MnFe8Ni3 intermetallic in No. 47, on the lattice of MnFe8Pd3
functional: WC
density of states within about 0.4 eV of the Fermi level: 1.031 states/eV per atom
spin polarisation near the Fermi level: -46.31 %
largest spin moment on one atom: 3.199 μB

MoReTe4 (molybdenum rhenium telluride) in No. 11
functional: r2SCAN+D3(BJ)
density of states within about 0.4 eV of the Fermi level: 0.414 states/eV per atom

SnCd6S3Se4 in No. 8, +2% biaxial strain in the (001) plane, other dimensions held
functional: PBEsol
density of states within about 0.4 eV of the Fermi level: 0.086 states/eV per atom
energy relative to the unstrained cell: 7.660 meV/atom
mean in-plane stress, positive in tension: 2.972 GPa

Pt2PdSe6 in P-31m, P-31m order with 67% unlike pairs
functional: TPSS
density of states within about 0.4 eV of the Fermi level: 0.300 states/eV per atom

TlCoF3 (thallium cobalt fluoride) in No. 123
functional: LDA
density of states within about 0.4 eV of the Fermi level: 0.734 states/eV per atom
largest spin moment on one atom: 2.569 μB

Hf2TaPtS8 in P3m1
functional: vdW-DF2
density of states within about 0.4 eV of the Fermi level: 0.251 states/eV per atom

Ag7Cu2Sn3 intermetallic in No. 156
functional: PBEsol
density of states within about 0.4 eV of the Fermi level: 0.322 states/eV per atom

MgCu5O6 (magnesium copper oxide) in No. 99, at 3 GPa
functional: rev-vdW-DF2
density of states within about 0.4 eV of the Fermi level: 0.418 states/eV per atom

ScNi2Si3 (scandium nickel silicide) in No. 139
functional: LDA
density of states within about 0.4 eV of the Fermi level: 0.483 states/eV per atom

Zr3Te (zirconium telluride) in No. 82
functional: LDA
density of states within about 0.4 eV of the Fermi level: 0.846 states/eV per atom

Ca2Ag8BiSb in P-4m2, +2.25% shear strain between [100] and [001]
functional: r2SCAN
density of states within about 0.4 eV of the Fermi level: 0.335 states/eV per atom
energy relative to the unstrained cell: 0.957 meV/atom
shear stress: 0.627 GPa

TaIrP (tantalum iridium phosphide) in No. 62
functional: LAK
density of states within about 0.4 eV of the Fermi level: 0.609 states/eV per atom

dicobalt boride in No. 70, spins ferromagnetic
functional: PBEsol
density of states within about 0.4 eV of the Fermi level: 1.012 states/eV per atom
spin polarisation near the Fermi level: -42.41 %
largest spin moment on one atom: 0.994 μB
lab value: Co2B (tetragonal CuAl2-type, I4/mcm): ordered moment = 0.8 μB (for Co)

Al2TiN3 (aluminum titanium nitride) in No. 65, on the lattice of Sc2TiN3
functional: r2SCAN
density of states within about 0.4 eV of the Fermi level: 0.259 states/eV per atom
shear modulus (Hill average): 85.79 GPa
Young's modulus (Hill average): 204.4 GPa
Poisson's ratio (Hill average): 0.191
longitudinal speed of sound in a polycrystal: 7.756 km/s
transverse speed of sound in a polycrystal: 4.792 km/s

CuCo2Al3 intermetallic in No. 139
functional: mBEEF
density of states within about 0.4 eV of the Fermi level: 0.467 states/eV per atom

HfZr3Co4Ni4In4 in P-43m
functional: BLYP
density of states within about 0.4 eV of the Fermi level: 0.815 states/eV per atom
spin polarisation near the Fermi level: -11.08 %
largest spin moment on one atom: 0.692 μB